Simulation summary

| Formula | Symmetry | System | experiment | Functional | Result |
|---|---|---|---|---|---|
| InGaSSe | P-6m2, #187 | (0001)-plane biaxial strain: -2% | - | HSE06@PBE | theoretical smallest direct gap 1.755 eV |
| Hf3Si3N8 | P31c, #159 | same cell size and shape as Ge3Si3N8 | - | DFT-PBEsol | theoretical smallest direct gap 3.001 eV |
| R8 Si | R-3 | - | bulk modulus 108 GPa (Si-XII (r8), pressure derivative fixed at 5, compression) | DFT-PBE | bulk modulus 80 GPa |
| 2H-tungsten disulfide | - | - | volume 17.68 Å³/atom (diffraction) | GFN1-xTB (tight binding) | volume 17.1 Å³ per atom |